When Cs2ZnSnTe4 (I-42m) is calculated with HSE06 hybrid DFT, the lattice constant a is 9.261 Å, the length of lattice vector c is 7.386 Å, the theoretical density is 5.034 g/cm^3, the mean NN distance is 2.979 Å and the smallest interatomic separation is 2.736 Å.
When AuAgF6 (P312) is calculated with HSE06 hybrid DFT, the lattice constant a is 5.399 Å and the length of lattice vector c is 5.202 Å.
When phosphorus incorporated on the selenium sublattice (PSe) in ZrGeSeTe3 (Cmc21) (substituted fraction x = 1/6) is calculated with r²SCAN+D3(BJ), the lattice constant a is 3.914 Å, the lattice parameter b is 16.95 Å, the length of lattice vector c is 10.47 Å, the doped-site bond distance d_avg, averaged over the 3 nearest neighbours is 2.521 Å and the relative change in mean atomic volume is -0.776 %.
When strontium incorporated on the potassium sublattice (SrK) (10-fold site) in K5PdO2Br (P4/mmm) (substituted fraction x = 1/20) is calculated with r2SCAN meta-GGA, the lattice constant a is 5.276 Å, the length of lattice vector c is 9.094 Å, the doped-site bond distance d_avg, averaged over the 2 nearest neighbours is 2.329 Å and the relative change in mean atomic volume is 0.511 %.
When Ga substituting for P in Ag3PSe4 (Pmn21) (1 in 4) is calculated with r2SCAN meta-GGA, the lattice constant a is 7.944 Å, the lattice parameter b is 7.378 Å, the length of lattice vector c is 6.690 Å, the doped-site bond distance d_avg, averaged over the 4 nearest neighbours is 2.394 Å and the relative change in mean atomic volume is 0.528 %.
When cobalt incorporated on the lithium sublattice (CoLi) in K2LiSb (Cmcm) (substituted fraction x = 1/8) is calculated with r2SCAN meta-GGA, the lattice constant a is 10.54 Å, the lattice parameter b is 8.595 Å, the length of lattice vector c is 6.230 Å, the doped-site bond distance d_avg, averaged over the 2 nearest neighbours is 2.556 Å and the relative change in mean atomic volume is -1.082 %.
We ran r2SCAN meta-GGA on In substituting for Sn in Cu10Sn3 (P63/m) (1 in 6) and found that its lattice constant a is 7.258 Å, its length of lattice vector c is 7.892 Å, its doped-site bond distance d_avg, averaged over the 13 nearest neighbours is 2.766 Å and its relative change in mean atomic volume is -0.189 %.
When Hf5Pt3 (I4/mcm) is calculated with r2SCAN meta-GGA, the lattice constant a is 6.786 Å and the length of lattice vector c is 13.68 Å.
We ran DFT (PBEsol) on Mn3Ge (I4/mmm) and found that its lattice constant a is 3.673 Å and its length of lattice vector c is 6.978 Å. When it is measured, a = 3.816, c = 7.261 Å (tetragonal D0_22 Heusler).
We ran r2SCAN meta-GGA on arsenic incorporated on the silicon sublattice (AsSi) (site 2 of 3) in GeSi6 (I41/amd) (8.33% As-doped) and found that its lattice constant a is 3.890 Å, its length of lattice vector c is 38.12 Å, its doped-site bond distance d_avg, averaged over the 4 nearest neighbours is 2.409 Å and its relative change in mean atomic volume is 0.550 %.
When fluorine incorporated on the oxygen sublattice (FO) in BaIn2O4 (I41/amd) (substituted fraction x = 1/16) is calculated with r2SCAN meta-GGA, the lattice constant a is 6.836 Å, the length of lattice vector c is 9.840 Å, the doped-site bond distance d_avg, averaged over the 4 nearest neighbours is 2.448 Å and the relative change in mean atomic volume is 1.750 %.
When PbSn2CdTe4 (Pmmm) is calculated with r2SCAN meta-GGA, the lattice constant a is 4.469 Å, the lattice parameter b is 6.370 Å, the length of lattice vector c is 8.947 Å, the theoretical density is 6.960 g/cm^3, the mean NN distance is 3.118 Å and the mean separation ⟨d⟩ between cadmium and its 6 closest neighbors is 3.099 Å.
We ran DFT (PBEsol) on arsenic incorporated on the silicon sublattice (AsSi) in FeSi2 (P4/mmm) (substituted fraction x = 1/16) and found that its lattice constant a is 2.689 Å, its length of lattice vector c is 5.108 Å, its doped-site bond distance d_avg, averaged over the 5 nearest neighbours is 2.371 Å and its relative change in mean atomic volume is 0.959 %.
We ran r2SCAN meta-GGA on CoNiZnGe (F-43m) and found that its lattice constant a is 5.743 Å, its theoretical density is 8.965 g/cm^3, its mean NN distance is 2.487 Å and its smallest interatomic separation is 2.487 Å.
When lead incorporated on the aluminum sublattice (PbAl) in Ti4AlCN2 (P63/mmc) (25% Pb-doped) is calculated with r2SCAN meta-GGA, the lattice constant a is 3.024 Å, the length of lattice vector c is 23.57 Å, the doped-site bond distance d_avg, averaged over the 12 nearest neighbours is 3.005 Å and the relative change in mean atomic volume is 1.839 %.
We ran r2SCAN meta-GGA on K substituting for Sr in SrRuCoAs2 (I-4m2) (1 in 5) and found that its lattice constant a is 3.955 Å, its length of lattice vector c is 12.32 Å, its doped-site bond distance d_avg, averaged over the 16 nearest neighbours is 3.496 Å and its relative change in mean atomic volume is 1.051 %.
We ran r2SCAN meta-GGA on Hf substituting for Nb in TaNb (Fd-3m) (1 in 16) and found that its lattice constant a is 6.623 Å, its doped-site bond distance d_avg, averaged over the 8 nearest neighbours is 2.922 Å and its relative change in mean atomic volume is 0.559 %.
We ran r2SCAN meta-GGA on CaMg3Zn (P21/m) and found that its lattice constant a is 7.300 Å, its lattice parameter b is 4.267 Å, its length of lattice vector c is 8.159 Å, its theoretical density is 2.422 g/cm^3, its mean NN distance is 2.843 Å and its conventional unit-cell parameter β is 105.8 degrees.
When Cd5ZnSe6 (P1) is calculated with HSE06 hybrid DFT, the lattice constant a is 4.285 Å, the lattice parameter b is 7.009 Å and the length of lattice vector c is 11.38 Å.
When chlorine incorporated on the oxygen sublattice (ClO) in Mg3ZnO4 (P-43m) (substituted fraction x = 1/16) is calculated with r2SCAN meta-GGA, the lattice constant a is 4.632 Å, the doped-site bond distance d_avg, averaged over the 4 nearest neighbours is 2.406 Å and the relative change in mean atomic volume is 5.144 %.
We ran r²SCAN+D3(BJ) on N substituting for Se (site 4 of 4) in Zr3S2Se4 (P3m1) (1 in 16) and found that its lattice constant a is 3.728 Å, its length of lattice vector c is 17.99 Å, its doped-site bond distance d_avg, averaged over the 3 nearest neighbours is 2.075 Å and its relative change in mean atomic volume is -2.285 %.
When sodium incorporated on the gold sublattice (NaAu) (next to 10 Au and 2 Sn) in zeta′-Au5Sn (substituted fraction x = 1/20) is calculated with r2SCAN meta-GGA, the lattice constant a is 5.164 Å, the length of lattice vector c is 14.41 Å, the doped-site bond distance d_avg, averaged over the 12 nearest neighbours is 2.976 Å and the relative change in mean atomic volume is 0.429 %.
We ran DFT (PBEsol) on C-type Tm2Si2O7 (remark: not the ground state) and found that its lattice constant a is 6.756 Å, its lattice parameter b is 8.979 Å, its length of lattice vector c is 4.724 Å, its theoretical density is 5.999 g/cm^3, its mean NN distance is 1.742 Å and its conventional unit-cell parameter β is 102.2 degrees. Experiment gives it a = 6.828, b = 8.911, c = 4.707 Å (monoclinic C-type, 300 K, C2/m setting, powder XRD profile matching, on the paper's own axes) and a density of 5.91 g/cm³ (type C (monoclinic), powder, X-ray density).
We ran r2SCAN meta-GGA on Sc substituting for Hf (site 2 of 2) in Hf3TaRu4 (P4/mmm) (1 in 12) and found that its lattice constant a is 3.206 Å, its length of lattice vector c is 12.85 Å, its doped-site bond distance d_avg, averaged over the 8 nearest neighbours is 2.801 Å and its relative change in mean atomic volume is -0.208 %.
We ran r2SCAN meta-GGA on Zr substituting for Ca in CaRh2Ge2 (I4/mmm) (1 in 5) and found that its lattice constant a is 4.115 Å, its length of lattice vector c is 10.32 Å, its doped-site bond distance d_avg, averaged over the 16 nearest neighbours is 3.224 Å and its relative change in mean atomic volume is -2.088 %.
When Sc2FeSi2 (C2/m) is calculated with r2SCAN meta-GGA, the lattice constant a is 9.840 Å, the lattice parameter b is 3.972 Å and the length of lattice vector c is 9.390 Å.
When sulfur incorporated on the oxygen sublattice (SO) in BaPtBiO6 (P312) (substituted fraction x = 1/18) is calculated with r2SCAN meta-GGA, the lattice constant a is 5.481 Å, the length of lattice vector c is 5.803 Å, the doped-site bond distance d_avg, averaged over the 2 nearest neighbours is 2.421 Å and the relative change in mean atomic volume is 2.106 %.
We ran r2SCAN meta-GGA on antimony incorporated on the tellurium sublattice (SbTe) (site 4 of 6) in Cd6HgSeTe6 (R3m) (substituted fraction x = 1/18) and found that its lattice constant a is 4.588 Å, its length of lattice vector c is 78.93 Å, its doped-site bond distance d_avg, averaged over the 4 nearest neighbours is 2.749 Å and its relative change in mean atomic volume is -0.169 %.
When Hf2Zr3MoN6 (P31m) is calculated with r2SCAN meta-GGA, the lattice constant a is 5.377 Å and the length of lattice vector c is 5.516 Å.
When Te substituting for B in VB2 (P-3m1) (1 in 36) is calculated with r2SCAN meta-GGA, the lattice constant a is 3.034 Å, the length of lattice vector c is 3.071 Å, the doped-site bond distance d_avg, averaged over the 3 nearest neighbours is 2.084 Å and the relative change in mean atomic volume is 5.270 %.
When nickel incorporated on the copper sublattice (NiCu) in α-CuInSe2 (25% Ni-doped) is calculated with r2SCAN meta-GGA, the lattice constant a is 5.848 Å, the length of lattice vector c is 11.47 Å, the doped-site bond distance d_avg, averaged over the 4 nearest neighbours is 2.389 Å and the relative change in mean atomic volume is -0.160 %.
We ran r²SCAN+D3(BJ) on Sn2TiS4Se2 (C2/m) and found that its lattice constant a is 13.50 Å, its lattice parameter b is 3.628 Å, its length of lattice vector c is 8.783 Å, its theoretical density is 4.588 g/cm^3, its mean NN distance is 2.533 Å and its conventional unit-cell parameter β is 105.9 degrees.